DFT results

formula & space group & case & experiment & method & remark & volume [Å³ per atom] \\
\hline
monoclinic Ag$_3$PbP$_7$ & P2$_1$/m & - & - & GGA-PBEsol & - & 20.1 \\
PdAu & R-3m & -0.5% biaxial strain in the (10-10) plane & - & GGA-PBE & - & 16.7 \\
TaW5N6 & Pm & - & - & r²SCAN & - & 10.3 \\
cubic Sc$_3$InN$_4$ & Pm$\bar{3}$m & - & - & r²SCAN & - & 11.7 \\
trigonal InAl$_5$Sb$_6$ & P31m & - & - & PBEsol+D3 & - & 30.0 \\
anatase TiO$_2$ & - & at 12 gigapascals & TiO2 (I41/amd) at ambient pressure: volume 11.35 Å³/atom (298 K, diffraction) & GGA-PBE & - & 11.0 \\
tetragonal MnPdPtCo & P4mm & - & - & GGA-PBEsol & doubtful: it relaxed to a cell whose proportions differ from the given one's by over 8% & 13.2 \\
HfTa2TiSi4 & Pmmm & at 10 GPa & - & GGA-PBEsol & - & 14.6 \\
orthorhombic HfTiV$_2$Se$_8$ & Cmm2 & - & - & GGA-PBE & - & 22.9 \\
dhcp Co & P6$_3$/mmc & - & Co (Fm-3m): volume 11.13 Å³/atom (291 K, diffraction) & PET-OMat-S (machine-learned potential) & - & 10.8 \\
eitelite Na$_2$MgC$_2$O$_6$ & - & at 7.5 gigapascals & Na2MgC2O6 (R-3) at ambient pressure: volume 10.54 Å³/atom (diffraction) & PET-MAD-S 1.6 (machine-learned potential) & - & 9.5 \\
InGa5P3As3 & Pm & +1% uniaxial strain along [001] & - & GFN1-xTB (tight binding) & - & 23.5 \\
hexagonal Na$_2$AlBC$_2$ & P$\bar{6}$m2 & - & - & LDA & - & 11.7 \\
orthorhombic Sb$_2$S$_3$ & Pnma & +0.75% axial strain in the [010] direction & unstrained Sb2S3 (Pnma): volume 24.37 Å³/atom (diffraction) & CHGNet 0.3.0+D3(BJ) (machine-learned potential) & - & 21.7 \\
CdZn7S6Te2 & P3m1 & +1% biaxial strain in the (11-20) plane & - & Stillinger-Weber (force field) & - & 23.0 \\
rhombohedral Li$_3$Nb$_2$Ir$_3$B & R3m & - & - & PET-OMat-S (machine-learned potential) & - & 13.2 \\
orthorhombic Ti$_2$CrN$_3$ & Immm & - & - & GGA-PBEsol & - & 9.0 \\
BaZn & Pm-3m & - & - & GGA-PBE & - & 34.6 \\
orthorhombic Cs$_2$MnS$_2$ & Ibam & - & volume 33.54 Å³/atom (diffraction) & revPBE & - & 35.5 \\
hexagonal NaMgP & P6$_3$mc & +2.25% (0001) biaxial strain & - & GGA-PBEsol & - & 25.5 \\
orthorhombic Pb$_2$BiNbO$_6$ & Amm2 & +2% axial strain in the [001] direction & - & CHGNet 0.3.0 (machine-learned potential) & - & 18.7 \\
orthorhombic Cs$_2$Sn$_2$Br$_3$I$_3$ & Cmmm & - & - & r²SCAN & - & 44.0 \\
orthorhombic TaW & Cmmm & -3% axial strain in the [010] direction & - & EAM (force field) & - & 16.6 \\
tetragonal LaScAl$_2$O$_6$ & I$\bar{4}$2m & - & - & PET-OMat-S (machine-learned potential) & - & 10.4 \\